Crystal; Space group; System; Method; Remark; Result; measured
cubic La3SiI3; I4132, #214; -; r²SCAN+rVV10; -; enthalpy of formation -1.46 eV/atom; -
monoclinic NaSrPS4; P21/m, #11; (011)-oriented surface; r²SCAN+rVV10; -; γ_surf 0.27 J/m²; -
weberite-type Na2Te2O7; -; -; the RPA on the volume (on PBEsol's orbitals); -; volume in the random-phase approximation 12.46 Å³/atom; -
monoclinic Ca3SiBr2; C2/m, #12; -; r²SCAN+rVV10; -; cell volume per atom 28.8 Å³/atom; -
CrWTe4; P-6m2; -; r²SCAN+rVV10; -; enthalpy of formation -0.15 eV/atom; -
CrSi; P213; -; r2SCAN; the magnetic order is undecided; magnetization M 0.30 μB/atom; -
tetragonal AgHg2AlTe4; I-42m, #121; -; r²SCAN+rVV10; -; compression modulus 46 GPa; -
schiavinatoite (NbBO4); -; -; r²SCAN, at 300 K with vibrations; -; r2SCAN volume at 300 K including vibrational effects 8.95 Å³/atom; volume = 8.81 Å³/atom (diffraction)